Computed values

HSE06 gives InRuMg in Amm2 a mean atomic volume of 16.9 A^3/atom.

r²SCAN predicts that Y4InS3 in I4/mmm has a mean atomic volume of 23.5 A^3/atom.

r²SCAN predicts that Ag2MgGeSe4 in Ama2 has a mean atomic volume of 26.0 A^3/atom.

PBEsol gives CsO2Cl in Cmcm a mean atomic volume of 22.8 A^3/atom.

PET-OMAD-S (machine-learned potential) gives CdZrCu4 in F-43m a mean atomic volume of 14.0 A^3/atom.

EAM (force field) gives Cu2Ag in C2/m a mean atomic volume of 13.7 A^3/atom.

PET-OMat-S (machine-learned potential) predicts that Ni3CoFe in R3m (under 8 GPa) has a mean atomic volume of 10.2 A^3/atom.

r2SCAN+rVV10 gives AlMn3B4 in Pmmm (remark: doubtful) a mean atomic volume of 8.9 A^3/atom.

optPBE-vdW gives Sn4NiPd2 in C2/m a mean atomic volume of 21.1 A^3/atom.

Experimentally, unstrained C8H16N2O8S2 (P-1) has a volume of 9.32 Å³/atom (295 K, diffraction). r2SCAN+D3(BJ) predicts that C8H16N2O8S2 in P-1 (uniaxial strain ε = -0.5% along [001]) has a mean atomic volume of 8.8 A^3/atom.

Stillinger-Weber (force field) gives Zn6SSe2Te3 in Aem2 a mean atomic volume of 25.2 A^3/atom.

LDA predicts that C14H18Br2At2N2 in P-1 has a mean atomic volume of 11.5 A^3/atom.

PET-OMat-S (machine-learned potential) predicts that Cu2EuSi2 in I4/mmm (under 4 GPa) has a mean atomic volume of 16.0 A^3/atom.

Experimentally, CoRb2F6 (Fm-3m) has a volume of 16.82 Å³/atom (diffraction). r2SCAN+rVV10 gives CoRb2F6 in Fm-3m a mean atomic volume of 16.3 A^3/atom.

PBEsol gives AlIn3Sb4 in Amm2 a mean atomic volume of 33.2 A^3/atom.

PBEsol predicts that Cu3AgGe2S4Se2 in P1 has a mean atomic volume of 19.8 A^3/atom.

r²SCAN gives MnScGe in I4/mmm a mean atomic volume of 17.9 A^3/atom.

Measurements on Au2V (Cmcm) find a volume of 15.93 Å³/atom (diffraction). MACE-MPA-0 (machine-learned potential) predicts that Au2V in Cmcm has a mean atomic volume of 16.7 A^3/atom.

CHGNet 0.3.0 (machine-learned potential) predicts that Al4CuCo5 in P4/mmm (under 2.5 GPa) has a mean atomic volume of 11.4 A^3/atom.

r²SCAN gives CsH3Cu2S2O10 in C2/m a mean atomic volume of 12.5 A^3/atom.

EAM (force field) gives Co2Ni2Cu3 in Imm2 a mean atomic volume of 11.3 A^3/atom.

PBEsol predicts that V2MnRu3 in P4/mmm (remark: not the ground state) has a mean atomic volume of 13.2 A^3/atom.

r2SCAN+D3(BJ) gives Cu2YP2Te2O4 in I4/mmm a mean atomic volume of 15.5 A^3/atom.

PBEsol gives IrNiRhRu in Cmm2 a mean atomic volume of 13.3 A^3/atom.

r2SCAN+D3(BJ) gives Al3Ga5Se7S in P3m1 (under 0.5 GPa) a mean atomic volume of 23.8 A^3/atom.

rVV10 gives C7H6N4Se3 in P-1 a mean atomic volume of 12.8 A^3/atom.

PET-OMAD-S (machine-learned potential) predicts that Al8N4AsP3 in Cm (+2.25% uniaxial strain along [010]) has a mean atomic volume of 14.9 A^3/atom.

r²SCAN predicts that IrCoGe2 in P21 (uniaxial strain ε = -0.8% along [001]) has a mean atomic volume of 13.8 A^3/atom.

PET-OMat-S (machine-learned potential) gives V3CP in Cmcm (+0.5% biaxial strain in the (001) plane) a mean atomic volume of 11.4 A^3/atom.

PBEsol gives Cd2MgCaBa2P2As2 in Cm a mean atomic volume of 25.4 A^3/atom.

PBEsol predicts that PbAlSb in P-3m1 has a mean atomic volume of 33.2 A^3/atom.

PET-OMat-S (machine-learned potential) gives ZnCo3Mn5Nb3 in P3m1 a mean atomic volume of 12.8 A^3/atom.